First-principles data

Au2 Hf1 [I4/mmm] by DFT-PBEsol → volume 18 Å³ per atom
VSe2 (vanadium diselenide), 2D sheet, +0.8% equibiaxial in-plane strain by DFT-PBE (remark: not the ground state) → work function 5.0 eV
Al2 Ga1 N3 [P-3m1], (10-10) biaxial strain, ε = +2.4% by DFT (LDA) → calculated band gap 2.1 eV; vs measured: Al2 Ga1 N3 (alloy, P63mc): band gap = 4.87 eV (film, optical transmittance and reflectance)
Rb3Mn2FeF9 [P63/mmc] by PBE+U → largest spin moment on one atom 4.660 μB
wurtzite SiGe [P6_3mc], (0001) biaxial strain, ε = +2% by DFT (LDA) → energy relative to the unstrained cell 10.45 meV/atom, mean in-plane stress, positive in tension 3.869 GPa
Sr2PbTiO6 [I4/m] by MACE-MPA-0+D3(BJ) (machine-learned potential) (remark: without LO-TO splitting) → highest zone-center phonon 724 cm⁻¹
O6 Sc1 Y3 [R3], ε_biax = +1% in the (10-10) plane, all other strains zero by PET-OMAD-S (machine-learned potential) → energy relative to the unstrained cell 2.788 meV/atom, mean in-plane stress, positive in tension 3.240 GPa
Hf1 O8 Si1 Zr2 [Cmm2] by DFT-PBE → calculated band gap 2.6 eV
Mo1 S2 Se2 W1 [P-6m2], (0001) biaxial strain, ε = -1% by GFN1-xTB (tight binding) (remark: doubtful: it relaxed to a cell whose proportions differ from the given one's by over 8%) → volume 18 Å³ per atom
Al4 Ir2 Mo1 Ru2 [P3m1], under uniaxial strain of -1.5% in the [0001] direction by DFT-PBEsol → calculated band gap 0.0 eV
LiZnPSe4 [I-4], on the lattice of LiZnPS4 by mBJ → electron effective mass 0.77 electron masses
Al3 As2 P1 [P3m1] by PBE+D2 → volume 22 Å³ per atom
Sr2ZrSnO6 [I4/m], +1.6% uniaxial strain along [001], other dimensions held by DFT-PBEsol → static dielectric constant 28
As2 Ga1 In3 N2 [P-4m2], (100) biaxial strain, ε = +2% by PBE+D3 → density of states within about 0.4 eV of the Fermi level 0.185 states/eV per atom
ZrTiO4 [I-4m2], -1.2% uniaxial strain along [110] by rigid-ion Morse (force field) → volume 13 Å³ per atom
monoclinic sodium hydroxide, under uniaxial strain of -1% in the [100] direction by HSE06@PBE → calculated band gap 4.6 eV
LaCuOS [P4/nmm] by DFT-PBE → static dielectric constant 25
LiPbLaHf3O9 [P3m1] by MACE-MPA-0 (machine-learned potential) → lowest optical phonon at the zone centre (negative if imaginary) -156.4 cm⁻¹
Ge1 O4 Si1 [P6_3], P3 chemical order, 100% hetero-pairs by DFT-PBE → energy relative to the P321 order 9.698 meV/atom
chalcopyrite silver aluminium selenide, (110) biaxial strain, ε = +3% by PET-MAD-S 1.6 (machine-learned potential) → energy relative to the unstrained cell 11.85 meV/atom, mean in-plane stress, positive in tension 2.522 GPa
D019 Ti3In by DFT (LDA) → volume 17 Å³ per atom
Al2 Bi1 La1 O6 [P-3m1] by DFT-PBEsol → calculated smallest direct gap 2.483 eV
B1 potassium fluoride, (111) biaxial strain, ε = +2.4% by DFT-PBE → energy relative to the unstrained cell 2.830 meV/atom, mean in-plane stress, positive in tension 1.124 GPa
L12 Fe3Pt [Pm-3m], +2.4% biaxial strain in the (001) plane, other dimensions held by DFT-PBE → magnetic moment 2.1 μB per atom; vs measured: unstrained Fe0.75Pt0.25 (Pm-3m): saturation moment per atom = 2.15 μB
Al1 La2 O6 Sc1 [R-3] by SCAN → volume 12 Å³ per atom
As1 Ga3 P2 [Imm2] by GFN1-xTB (tight binding) → shear modulus (Hill average) 35.93 GPa, Young's modulus (Hill average) 90.99 GPa, Poisson's ratio (Hill average) 0.266, Vickers hardness (empirical estimate) 5.425 GPa, longitudinal speed of sound in a polycrystal 5.197 km/s, transverse speed of sound in a polycrystal 2.933 km/s
MgTiO3 [P4mm] by vdW-DF → volume 13 Å³ per atom; vs measured: MgTiO3 (R-3): volume = 10.25 Å³/atom (diffraction)
greenockite (cadmium sulphide), (0001) biaxial strain, ε = -1% by DFT-PBEsol (remark: doubtful) → mean electronic relative permittivity 6.278, long-wavelength refractive index (mean over directions) 2.506; vs measured: unstrained CdS (wurtzite, P63mc): electronic permittivity = 5.2 (298 K), refractive index = 2.529
As1 Ni2 P1 Se6 [Cm], ε_biax = -3.6% in the (001) plane, all other strains zero by rev-vdW-DF2 → mean distance to the nearest neighbour 2.334 Å, shortest distance from P to its first shell of neighbours 2.238 Å, longest distance from P to its first shell of neighbours 2.495 Å
InI3, sheet by DFT-PBEsol → mean distance to the nearest neighbour 2.914 Å, height between the outermost atoms 3.395 Å, lattice constant a 7.249 Å, mean distance from the I site to its 2 nearest neighbours 2.914 Å
cubic SRO [Pm-3m] by DFT-PBE → density of states within about 0.2 eV of the Fermi level 0.467 states/eV per atom, spin polarisation near the Fermi level 0.26 %, largest spin moment on one atom 1.206 μB; vs measured: SrRuO3 (Pnma): ordered moment = 1.4 μB (for Ru, at a low temperature, by neutron diffraction, on a powder)
h-scandium mononitride [P6_3/mmc] by DFT-PBEsol → lattice constant a 3.691 Å, lattice constant c 4.453 Å, density 3.728 g/cm³, mean distance to the nearest neighbour 2.131 Å, shortest distance from Sc to its first shell of neighbours 2.131 Å, longest distance from Sc to its first shell of neighbours 2.226 Å; vs measured: ScN (cubic, Fm-3m): density = 4.21 g/cm³ (theoretical density)